Simulation summary

formula, symmetry, system, functional, calculated band gap [eV], lab value
antifluorite Mg2Pb, -, P = 2 GPa, HSE06, 0.30, -
SnCO4, I-4, -, r²SCAN, 3.17, -
CdHgPBr, Pmm2, -, GW (G₀W₀@PBE), 1.85, -
SnSSe, -, free-standing 2D crystal, HSE06@PBE, 1.70, -
MgZnO2, Cm, uniaxial [010] strain of -1.2%, PBEsol, 1.73, Mg0.5Zn0.5O (alloy): band gap = 4.5 eV (film)
Ge4S2SeTe, Cm, uniaxial [001] strain of -1.5%, PBEsol, 0.20, -
LiAgCSe3, Cc, P = 6 GPa, HSE06, 1.40, -
Ga5BN4P2, P3m1, in the unit cell of Ga5BN4As2, HSE06, 0.00, -
Mg2PCl, R3m, (0001) in-plane biaxial strain of +1.2%, SCAN, 0.61, -
ZnSnO2, Pm, P = 16 GPa, LAK, 0.00, -
stannite Cu2ZnSiTe4, I-42m, -, mBJ, 0.67, "band gap = 1.47 eV (stannite, 300 K, direct)"
zincblende SiGe, F-43m, -, AM05, 0.63, "Si0.5Ge0.5 (alloy, amorphous): optical gap = 1.45 eV (film, hydrogenated a-Si,Ge:H, about 50 at.% Ge, glow discharge, Tauc plot)"
CaCdF4, R-3m, "+2.25% equibiaxial strain in (10-10), other strain components zero", LDA, 3.74, -
Na4FeO3, Cc, -1% uniaxial strain along [001], revTPSS, 0.74, -
K2SnGeCl6, Pm, -, HSE06@PBE, 3.87, -
Cu2Bi2AsNCl2, R3m, P = 1.5 GPa, rev-vdW-DF2, 0.00, -
rocksalt ScN, -, (001) in-plane biaxial strain of +2%, revTPSS, 0.00, unstrained ScN (Fm-3m): band gap = 0.9 eV
Sn4Ge3Si3, Imm2, "+1.5% uniaxial strain along [001], other dimensions held", PBEsol, 0.00, -
lithium formate monohydrate (LiCH3O3), -, -, HSE06@PBE, 7.32, -
Ti5TaAl2C4, P3m1, +2.4% biaxial strain in the (0001) plane, r²SCAN, 0.00, -
orthorhombic OsB2, -, P = 8 GPa, r²SCAN, 0.00, "OsB2 (Pmmn) at ambient pressure: band gap = 0 eV (a metal, no gap)"
M'-type YTaO4, -, -, PBE, 4.09, "band gap = 5.1 eV (powder, absorption edge and luminescence excitation)"
Cu3P, P-3m1, -, SCAN, 0.00, -
Sb2O2BrI, P4mm, -, B3LYP, 2.40, -
SnHf3O8, P3m1, -, HSE06@PBE, 5.55, -
hexagonal Ag2O, P-3m1, -, RPBE, 0.00, Ag2O (Pn-3m): band gap = 1.2 eV (300 K)
K6BiSbO8, P2, -, PBE0@PBE, 3.41, -
Be4I5Br3, P1, P = 0.5 GPa, r²SCAN+rVV10, 4.61, -
In2GaAlN4, Pm, uniaxial [010] strain of -1%, HSE06@PBE, 1.70, -
HfNb3Se8, P-4m2, P = 1 GPa, r²SCAN, 0.00, -
Ge4SSe2Te, Pm, "+2% equibiaxial strain in (001), other strain components zero", GW (G₀W₀@PBE), 1.05, -
GeO2, I-4m2, (100) in-plane biaxial strain of -1%, HSE06@PBE, 5.22, "unstrained GeO2 (rutile, P42/mnm): band gap = 4.68 eV (10 K, optical absorption)"